At the r²SCAN level, rutile SnO2 (P4_2/mnm, #136) (+3.6% biaxial strain in the (110) plane) shows a volume per atom of 12.8 Å^3/atom. When unstrained SnO2 (P42/mnm) is measured, the volume is 11.92 Å³/atom (diffraction).
At the HSE level, AlB2P2As (Imm2, #44) (-0.5% biaxial strain in the (100) plane) shows a computed band gap E_g of 0.97 eV.
At the PET-OMat-S (machine-learned potential) level, WRuAg2 (Amm2) shows a volume per atom of 16.3 Å^3/atom.
At the HSE level, La4Zn4Ge2InSn (Imm2) shows a computed band gap E_g of 0.00 eV.
At the GGA-PBEsol level, Rh4CaP3 (P4/mmm, #123) shows a single-crystal elastic constant C33 of 291.4 GPa, a single-crystal elastic constant C44 of 74.85 GPa, a Poisson's ratio ν_H in the Hill approximation of 0.280, a polycrystalline longitudinal sound velocity of 6.243 km s⁻¹, an isotropic aggregate V_S of 3.451 km s⁻¹ and an elastic-constant Debye temperature T_D of 467.2 K.
At the optPBE-vdW level, HfTi3N4 (Pmmm) shows an enthalpy of formation of -1.86 eV atom⁻¹.
At the BEEF-vdW level, Hg3SeTe2 (I-4m2, #119) (-2.25% uniaxial strain along [100], other dimensions held) shows a strain energy of 2.921 meV per atom and a uniaxial normal stress (compression negative) of -1.173 GPa.
At the HSEsol+SOC level, Ge5SSe3Te (R3m, #160) shows a computed direct band gap of 0.642 eV.
According to BLYP, Mo4GeSn3 (P-43m, #215) has a D(E) averaged from about 0.2 eV below to about 0.2 eV above E_F of 0.737 states/eV per atom, a spin polarization around the Fermi energy of 31.87 % and a maximum spin magnetic moment on a single atom of 1.458 Bohr magnetons.
According to optB88-vdW, Zn2SeTe (P3m1, #156) has an electron band mass of 0.08 m0.
According to r2SCAN+rVV10, Ba3SrTa2O9 (P-3m1) has a computed band gap E_g of 4.02 eV.
At the r²SCAN level, La2Ag3In (Cm) shows a density of 7.828 g/cm³, an average nearest-neighbor distance of 2.956 Å, a unit-cell edge length a of 10.91 Å, a unit-cell parameter b of 4.821 Å, a unit-cell edge length c of 7.506 Å and an angle between the a and c axes of the conventional cell of 129.7 deg.
According to PET-OMat-S (machine-learned potential), Al4SnSiTe2 (I-4) has a Hill-averaged shear modulus G_H of 24.38 GPa, a polycrystalline Young's modulus (Hill) of 62.17 GPa, a single-crystal elastic constant C11 of 68.62 GPa, a single-crystal elastic constant C12 of 35.18 GPa, a single-crystal elastic constant C13 of 34.21 GPa and a single-crystal elastic constant C33 of 69.77 GPa.
At the r2SCAN+D3(BJ) level, Bi4As2Se3 (P-3m1, #164) shows an electron band mass of 0.11 m0.
According to PET-OMAD-S (machine-learned potential), LaRhTe (F-43m) (remark: without LO-TO splitting) has a top zone-centre optical mode of 143 cm⁻¹.
According to r²SCAN, ScY3Mg2 (P4/mmm, #123) (+3% uniaxial strain along [100]) (remark: without LO-TO splitting) has a top zone-centre optical mode of 222 cm⁻¹.
According to MACE-MPA-0 (machine-learned potential), GaPd6Y (P4/mmm, #123) has a volume per atom of 16.6 Å^3/atom.
At the r²SCAN level, Cu3NbS3Se (R3m) shows a volume per atom of 21.1 Å^3/atom.
According to r²SCAN, Mg2SiO4 (P-3m1, #164) has an enthalpy of formation of -3.01 eV atom⁻¹. Experiment gives Mg2SiO4 (forsterite, Pnma) a formation enthalpy of -512.9 kcal/mol (298 K).
At the MS0 level, La3Sr3P3TeSe2 (Cm, #8) shows an enthalpy of formation of -1.84 eV atom⁻¹.
At the r²SCAN level, GaAl2K3Sb3H3 (Cm, #8) shows an electron band mass of 0.31 m0.
At the LDA level, ZnCo2In (P4/mmm) shows a computed band gap E_g of 0.00 eV.
At the HSE12 level, In4PN2Sb (P-4m2, #115) shows a computed band gap E_g of 0.00 eV.
At the HSE level, Al2Au2SeS3 (C2, #5) shows a computed direct band gap of 2.590 eV.
According to r2SCAN+D3(BJ), Au2AsPSe8 (P1, #1) has a volume per atom of 29.0 Å^3/atom.
At the GGA-PBEsol level, SrSF6 (C2/m) (remark: without LO-TO splitting) shows a top zone-centre optical mode of 569 cm⁻¹.
According to GGA-PBEsol, Pt2CaBP (I4mm, #107) (remark: doubtful: the cell is unstable against strain in DFT) has a single-crystal elastic constant C11 of -88.67 GPa, a single-crystal elastic constant C12 of 475.0 GPa, a single-crystal elastic constant C13 of 118.2 GPa, a single-crystal elastic constant C33 of 278.1 GPa and a single-crystal elastic constant C44 of 73.50 GPa.
According to MACE-MPA-0 (machine-learned potential), RuScBa2O6 (Fm-3m, #225) (remark: not the ground state) has a volume per atom of 13.9 Å^3/atom.
According to PET-OMat-S (machine-learned potential), Al2SbAs (P-4m2, #115) (4 + 4 superlattice) has an enthalpy of formation of -0.29 eV atom⁻¹.
According to SCAN, ZrGe (Cmcm) (+3% biaxial strain in the (001) plane, other dimensions held) has a D(E) averaged from about 0.2 eV below to about 0.2 eV above E_F of 0.362 states/eV per atom, a mean Fermi velocity ⟨v_F⟩ of 4.404 10⁵ m/s, a strain energy of 29.67 meV per atom and a ⟨σ_∥⟩ (tension positive) of 7.963 GPa.
According to optB88-vdW, SbS2 (P2_1, #4) (on the lattice of AsS2) has a computed band gap E_g of 0.93 eV.
According to GGA-PBEsol, Cs2Sr2PBi (P4mm, #99) (-1.5% biaxial strain in the (100) plane) has a computed direct band gap of 0.984 eV.